{"formula": "Hf2SnGeO8", "sg": "#71", "xc": "LDA", "calculated density [g/cm3]": 8.247, "average nearest-neighbour interatomic distance [Å]": 1.958, "unit-cell parameter a [Å]": 6.204, "b-axis length [Å]": 6.604, "lattice parameter c [Å]": 6.647, "average distance d_avg from Ge to the 6 nearest atoms [Å]": 1.921}
{"formula": "4H-Ge", "case": "neutral interstitial H, supercell of 32 atoms", "xc": "GFN1-xTB (tight binding)", "theoretical highest occupied to lowest unoccupied eigenvalue gap [eV]": 0.000}
{"formula": "Ge3Si5", "sg": "#8", "xc": "GFN1-xTB (tight binding)", "mean atomic volume [Å³ per atom]": 23.9}
{"formula": "zinc-blende AlP", "case": "(110) facet, 9.7 Å thin film", "xc": "PBEsol", "electron affinity χ [eV]": 4.82}
{"formula": "CeCo2Si2", "sg": "#139", "xc": "r2SCAN", "ΔE_f [eV per atom]": -0.69}
{"formula": "KMnAs", "sg": "#129", "case": "neutral interstitial O, vs. pure elements, 24 atoms/cell", "xc": "PBEsol", "formation energy E_f [eV]": -0.74}
{"formula": "PdNi", "sg": "#166", "case": "(10-10) facet, 4.6 Å thin film", "xc": "vdW-DF2", "vacuum work function [eV]": 5.07}
{"formula": "PbCl2-type ThS2", "sg": "#62", "case": "S-site As (12-fold site), 1 out of 16", "xc": "r2SCAN+D3(BJ)", "remark": "doubtful", "net μ_spin per cell [Bohr magnetons]": 0.112, "highest spin moment of any atom [Bohr magnetons]": 0.040}
{"formula": "Cd5Se2Te3", "sg": "#119", "case": "(100) facet, 6.7 Å thin film", "xc": "PBEsol", "electron affinity χ [eV]": 4.04}
{"formula": "AlAg", "sg": "#123", "xc": "PBEsol", "mean atomic volume [Å³ per atom]": 16.2, "experiment": "AlAg (R-3m): volume 17.18 Å³/atom (diffraction)"}
{"formula": "WSeTe", "case": "neutral missing Se atom in a sheet, supercell of 36 atoms", "xc": "revPBE", "theoretical width of the largest electronic gap close to E_F [eV]": 1.206, "theoretical highest occupied to lowest unoccupied eigenvalue gap [eV]": 1.206}
{"formula": "Y2ScAlN4", "sg": "#166", "case": "N-site O (next to 3 Al and 3 Y), 1 out of 16", "xc": "PBE", "remark": "doubtful: it includes the strain energy of another functional's geometry", "ΔE_sub [eV]": -2.76}
{"formula": "Ti2CN", "sg": "#166", "case": "(11-20) facet, 9.1 Å thin film", "xc": "vdW-DF2", "vacuum work function [eV]": 3.64}
{"formula": "chalcopyrite ZnGeAs2", "xc": "PBEsol", "calculated density [g/cm3]": 5.326, "average nearest-neighbour interatomic distance [Å]": 2.440, "unit-cell parameter a [Å]": 5.661, "lattice parameter c [Å]": 11.20, "average distance d_avg from Zn to the 4 nearest atoms [Å]": 2.437, "experiment": "density 5.32 g/cm³ (chalcopyrite), a = 5.672, c = 11.153 Å (chalcopyrite, 298 K)"}
{"formula": "Ga2AsSb", "sg": "P3m1", "case": "neutral As vacancy, 36-atom cell, from the pure elements", "xc": "LDA", "remark": "doubtful: it includes the strain energy of another functional's geometry", "formation energy E_f [eV]": 2.69}
{"formula": "ZrSSe", "sg": "#156", "case": "two-dimensional crystal, 2-layer-thick film", "xc": "PBE+D3(BJ)", "E_vac − E_VBM [eV]": 5.77}